Computed values

Calculations on tetragonal Mn$_2$CoSi (space group I4/mmm) with LDA yield a bulk modulus K of 260 GPa.
Calculations on Rb3RhH6 (space group Fm-3m) with r2SCAN yield an enthalpy of formation of -0.40 eV/atom.
With MACE-MPA-0 (machine-learned potential), we obtain for CaGeC2O6 (space group R-3) (remark: without LO-TO splitting) an ω$_{max}$(Γ) of 1368 cm-1.
Calculations on Ga2Al2PSb3 (space group P1) (P1 order with 42% unlike pairs) with r2SCAN yield a cell volume per atom of 26.7 Å^3/atom.
Calculations on tetragonal K$_2$MgCl$_2$I$_2$ (space group I4/mmm) with QSGW yield a theoretical band gap of 6.91 eV.
In the lab, C10H8Cl2F2N2Pt (P-1) shows a volume of 11.95 Å³/atom (150 K, diffraction). With HSE06+D3(BJ), we obtain for triclinic C$_{10}$H$_8$Cl$_2$F$_2$N$_2$Pt (space group P$\bar{1}$) a cell volume per atom of 11.8 Å^3/atom.
Calculations on trigonal MgCeNi$_2$P$_2$ (space group P$\bar{3}$m1) with SevenNet-l3i5 (machine-learned potential) yield an enthalpy of formation of -0.91 eV/atom.
With rev-vdW-DF2, we obtain for CTe2 (space group P42/mnm) an electron band mass of 0.61 m_0.
Calculations on NaAlS2 (space group R-3m) with r2SCAN yield an enthalpy of formation of -1.13 eV/atom.
With SevenNet-0 (machine-learned potential), we obtain for SrTi2ZrO6 (space group P4/mmm) a lowest ω$_{opt}$(Γ) (< 0 if imaginary) of -187.0 cm-1.
Calculations on monoclinic Ni$_3$Ag$_6$InSb (space group Cm) (under uniaxial strain of +0.5% in the [010] direction) with PBEsol yield a cell volume per atom of 15.7 Å^3/atom.
With G0W0+BSE, we obtain for monoclinic ordered Ba$_{0.5}$Sr$_{0.5}$O$_2$ (space group C2/m) (at p = 4 GPa) a binding energy of the lowest zero-momentum exciton of 1.720 eV, a reflectance (589 nm) of 8.758 % and a real part of the complex refractive index at 589 nm of 1.841.
With PBEsol, we obtain for rhombohedral Sb$_6$MoO$_{12}$ (space group R$\bar{3}$) an enthalpy of formation of -1.45 eV/atom.
With r2SCAN, we obtain for tetragonal Hf$_5$Sb$_4$ (space group I4/m) a ρ of 10.08 g/cm^3, a mean nearest-neighbor separation of 2.919 Å, a lattice parameter a of 10.95 Å, a cell parameter along the c axis of 3.790 Å and a mean distance d$_{avg}$ of the 6 nearest atoms from the Sb site of 2.945 Å.
Calculations on Ru2Co8Ni (space group C2/m) with PET-OMat-S (machine-learned potential) (remark: without LO-TO splitting) yield an ω$_{max}$(Γ) of 246 cm-1.
With rev-vdW-DF2, we obtain for trigonal MoGe$_3$S$_4$Se$_4$ (space group P3m1) an enthalpy of formation of -0.28 eV/atom.
With r2SCAN, we obtain for tetragonal PdAl$_3$Bi$_3$ (space group I4mm) an enthalpy of formation of -0.01 eV/atom.
When TiO2 (anatase, I41/amd) at ambient pressure is measured, the smallest direct gap is 3.5 eV. Calculations on hexagonal titanium(IV) oxide (TiO$_2$) (space group P6$_3$/mmc) (at p = 2 GPa) with PBEsol yield a theoretical smallest direct gap of 3.386 eV.
With PBEsol, we obtain for rhombohedral Ga$_4$B$_3$Sb$_7$ (space group R3) a direction-averaged hole mass m$_h$ (harmonic mean) of 0.131 m_0.
With HSE06, we obtain for Ti2RuNiBi2 (space group I-42d) an enthalpy of formation of -0.44 eV/atom.
With LDA, we obtain for trigonal ZrPd$_2$O$_6$ (space group P$\bar{3}$1m) a C13 of 191.1 GPa, a C33 of 237.2 GPa, a C44 of 135.3 GPa, a Voigt-Reuss-Hill Poisson ratio ν$_{VRH}$ of 0.326, a polycrystalline longitudinal sound velocity of 7.202 km/s and an isotropic aggregate V$_S$ of 3.662 km/s.
With r2SCAN, we obtain for tetragonal Na$_2$AgBiS$_4$ (space group P4/n) (P$\bar{4}$ atomic arrangement with 33% mixed pairs) (remark: doubtful) an E − E(I$\bar{4}$ ordering) of 13.85 meV per atom.
Calculations on orthorhombic Rh$_3$Zn (space group Imm2) with r2SCAN yield a cell volume per atom of 13.7 Å^3/atom.
With WC, we obtain for MnFeGe (space group P63/mmc) (at 9 GPa) a DOS within ~0.2 eV of E$_F$ of 0.711 states/eV per atom, a spin polarisation of the electronic states near the Fermi level of 0.94 % and a largest atomic spin magnetic moment of 2.080 Bohr magnetons.